First-principles data

As measured, unstrained Te (P3221) has a highest zone-centre phonon of 141 cm⁻¹ (Raman at room temperature). We ran r2SCAN on trigonal Te (P3221) (+3.6% uniaxial strain along [0001], other dimensions held) (remark: without LO-TO splitting) and found that its highest zone-center phonon frequency is 138 cm⁻¹.